Calculated properties

Task: estimate the r2SCAN meta-GGA result for Mn4AuSn5 (space group P4/mmm) (remark: doubtful).
Answer: average DOS within approximately ±0.2 eV of the Fermi level 0.682 states/eV per atom

Q: What does DFT (PBEsol) give for Bi2GeO5 (space group Cmc21) (+1% biaxial strain in the (100) plane)?
A: The electron band mass is 0.45 m_0.

Q: What does GAM give for the Zr-Sc-Rh-In compound Zr3Sc3Rh4In6 (space group Amm2)?
A: The mean atomic volume is 21 Å³ per atom.

Q: What does r2SCAN meta-GGA give for orthorhombic lanthanum orthotantalate?
A: The lattice parameter along the a axis is 3.956 Å, the b-axis length is 14.74 Å, the cell parameter along the c axis is 5.646 Å, the density is 7.747 g cm⁻³ and the average nearest-neighbor distance ⟨d_NN⟩ is 2.024 Å.
When it is measured, a = 3.946, b = 14.706, c = 5.664 Å (diffraction, on the paper's own axes).

Task: estimate the AM05 result for the Nb-Ni-Bi compound Nb2NiBi (space group P21/m) (+1% biaxial strain in the (010) plane).
Answer: average DOS within approximately ±0.2 eV of the Fermi level 0.842 states/eV per atom

Q: What does DFT (PBEsol) give for the Co-Mn-Fe compound Co6Mn5Fe (space group C2/m) (remark: doubtful)?
A: The density is 9.334 g cm⁻³, the average nearest-neighbor distance ⟨d_NN⟩ is 2.409 Å, the lattice parameter along the a axis is 8.456 Å, the b-axis length is 4.841 Å, the cell parameter along the c axis is 7.264 Å and the conventional unit-cell parameter β is 125.0 degrees.

Q: What does DFT (PBEsol) give for Ca2YSbO6 (space group Fm-3m)?
A: The lowest zone-centre optic mode frequency (negative when imaginary) is -228.9 cm⁻¹, the mean high-frequency relative permittivity is 4.030, the absorption edge at α = 10 μm⁻¹ is 4.893 eV, the reflectance (589 nm) is 12.51 %, the n at 589 nm is 2.094 and the 589 nm extinction coefficient is 0.000.

Q: What does WC give for RbHg4Bi3 (space group P4/mmm)?
A: The calculated band-gap energy is 0.0 eV.

Q: What does MS-PBEl give for Y2Co5As2 (yttrium cobalt arsenide) (space group P4/mmm) (remark: doubtful: it includes the strain energy of another functional's geometry)?
A: The E_form is -0.3 eV atom⁻¹.

Task: estimate the SG4 result for perovskite magnesium metagermanate (space group Pnma).
Answer: mean atomic volume 9 Å³ per atom
When MgGeO3 (C2/c) is measured, the volume is 10.88 Å³/atom (293 K, diffraction).

Task: estimate the HSE06 hybrid DFT result for Cs2AuRhF6 (cesium gold rhodium fluoride) (space group Fm-3m) (on the lattice of Cs2AgRhF6).
Answer: calculated band-gap energy 2.9 eV

Task: estimate the r2SCAN meta-GGA result for CrWN2 (chromium tungsten nitride) (space group Cm) (-0.75% biaxial strain in the (001) plane).
Answer: net magnetic moment μ 0.0 μ_B/atom

Task: estimate the rev-vdW-DF2 result for SrIn2O4 (strontium indium oxide) (space group I4/mmm).
Answer: electron band mass 0.22 m_0

Q: What does CHGNet 0.3.0 (machine-learned potential) give for CuMoF6 (copper molybdenum fluoride) (space group P-3)?
A: The energy relative to the ordered R-3 structure is 91.14 meV atom⁻¹.

Q: What does HSE06 hybrid DFT give for ZrPbTe4 (zirconium lead telluride) (space group Cmc21) (at 1.5 GPa)?
A: The calculated min. direct gap is 0.489 eV.

Task: estimate the vdW-DF-cx result for SnSe2 (stannic selenide) (space group R-3m) (remark: doubtful: the gap is so narrow that the bands may be crossed or inverted).
Answer: calculated band-gap energy 0.1 eV
Measurements on SnSe2 (P-3m1) find a band gap of 1.0 eV (n-type).

Task: estimate the PBEsol+SOC result for NbMo (space group R-3m).
Answer: average DOS within approximately ±0.2 eV of the Fermi level 0.893 states/eV per atom and average Fermi velocity 5.803 10⁵ m/s

Q: What does r2SCAN meta-GGA give for AgCuAl2S4 (silver copper aluminum sulfide) (space group I-42m) (at 20 GPa)?
A: The mean atomic volume is 17 Å³ per atom.

Q: What does HSE06 hybrid DFT give for GaBAs2 (space group Pmc21)?
A: The E_form is -0.1 eV atom⁻¹.

Q: What does rev-vdW-DF2 give for CdB2O4 (cadmium metaborate) (space group I4/m) (-3.6% uniaxial strain along [001], other dimensions held)?
A: The electron band mass is 0.63 m_0.

Task: estimate the MACE-MPA-0 (machine-learned potential) result for CuIn4GaO8 (space group F-43m).
Answer: lowest zone-centre optic mode frequency (negative when imaginary) 60.30 cm⁻¹

Q: What does HSE06 hybrid DFT give for MgHgS2 (space group Cm) (+2% biaxial strain in the (001) plane, other dimensions held)?
A: The calculated band-gap energy is 2.0 eV.

Task: estimate the HSE12s result for Nb2GaC (niobium gallium carbide) (space group R-3m).
Answer: average DOS within approximately ±0.2 eV of the Fermi level 0.381 states/eV per atom and average Fermi velocity 5.632 10⁵ m/s

Task: estimate the DFT (PBEsol) result for CoGe2 (cobalt digermanide) (space group Cmce) (+4.5% biaxial strain in the (100) plane, other dimensions held).
Answer: average DOS within approximately ±0.4 eV of the Fermi level 0.567 states/eV per atom, E_strained − E_unstrained 52.87 meV atom⁻¹ and mean biaxial stress (tension positive) 12.17 GPa